We ran DFT (r2SCAN) on Pb2O3 (space group P21/c) (+3% uniaxial strain along [100], other dimensions held) (remark: without LO-TO splitting) and found that its maximum zone-center phonon frequency (no LO-TO splitting) is 553 1/cm.

We ran DFT-PBEsol on HgZnSe2 (space group P-4m2) (pressure: 6 GPa) (remark: without LO-TO splitting) and found that its maximum zone-center phonon frequency (no LO-TO splitting) is 245 1/cm.

We ran MEAM (force field) on Mn2FeNi (space group Pmm2) (remark: without LO-TO splitting) and found that its maximum zone-center phonon frequency (no LO-TO splitting) is 250 1/cm.

We ran hybrid DFT (HSE06) on Y2IrAuC (space group P4/mmm) (remark: without LO-TO splitting) and found that its maximum zone-center phonon frequency (no LO-TO splitting) is 856 1/cm.

When Hf3TiC4 (space group Pmmm) is calculated with PET-OMAD-S (machine-learned potential) (remark: without LO-TO splitting), the maximum zone-center phonon frequency (no LO-TO splitting) is 696 1/cm.

We ran r²SCAN+D3(BJ) on ZrTi2S3Se3 (space group P3m1) (remark: without LO-TO splitting) and found that its maximum zone-center phonon frequency (no LO-TO splitting) is 354 1/cm.

In the lab, unstrained PbTiO3 (tetragonal perovskite, P4mm) shows a highest zone-centre phonon of 626.8 cm⁻¹ (ceramic, 300 K, unpolarised Raman). When tetragonal PbTiO3 (space group P4mm) (+0.75% shear strain between [001] and [100]) is calculated with DFT-PBEsol (remark: without LO-TO splitting), the maximum zone-center phonon frequency (no LO-TO splitting) is 677 1/cm.

We ran DFT (r2SCAN) on Sr2PtH4 (space group I4/mmm) (-2% biaxial strain in the (001) plane) (remark: without LO-TO splitting) and found that its maximum zone-center phonon frequency (no LO-TO splitting) is 2061 1/cm.